DFT results

Q: What does GFN1-xTB (tight binding) give for WMo3S3Se5 (P3m1) (+3% biaxial strain in the (0001) plane, other dimensions held)?
A: The computed VBM–CBM gap is 0.50 eV.

Q: What does r²SCAN+D3(BJ) give for wurtzite CdS (P6₃mc, No. 186)?
A: The computed VBM–CBM gap is 1.64 eV.
In experiments on it, the band gap is 2.42 eV (wurtzite, at Γ).

Task: estimate the PBEsol+U result for delafossite CuLaO₂ (+1.5% biaxial strain in the (0001) plane).
Answer: computed VBM–CBM gap 2.85 eV

Task: estimate the GW (G0W0 from PBE) result for tetragonal NbO₄Sc (P4̄m2, No. 115).
Answer: computed VBM–CBM gap 2.92 eV
Measurements on NbO4Sc (P2/c) find an optical gap of 4.8 eV (from a fit with excitons, not a Tauc plot, at room temperature, by diffuse reflectance, on a powder).